Computed values

Ag2CdSiSeS3 [Cm, monoclinic] was studied in HISS, where its calculated band gap by HISS equals 2.35 eV and its calculated excess of the least direct gap over the band gap by HISS equals 0.13 eV.
Ni5SiB [P4/nbm, tetragonal] was studied in r²SCAN, where its volume equals 10 Å³/atom.
Ca5Dy3Mn3Ti5O24 [P1, triclinic] was studied in HSE, where its density equals 5.49 g/cm³ and its energy above competing phases equals 21 meV/atom.
Within r²SCAN, Y2Zn5Al3 [Ibam, orthorhombic] is found to have a volume of 18 Å³/atom.
Within r2SCAN+rVV10, Ag18Bi5RhSe18 [P1, triclinic] is found to have a density of 7.74 g/cm³, an energy above competing phases of 87 meV/atom and a cohesive energy of 3.12 eV/atom.
Ag3AuIr4(SO4)8 [C2/m] was studied in HSE, where its net moment equals 0.0 μB/atom.
Within r²SCAN, Er2Te4O11 [C2/c, monoclinic] is found to have a volume of 14 Å³/atom. In the lab, it shows a volume of 14.23 Å³/atom (diffraction).
Mo9Ni7P6 [P-1, triclinic] was studied in r²SCAN, where its energy of formation equals -0.5 eV/atom.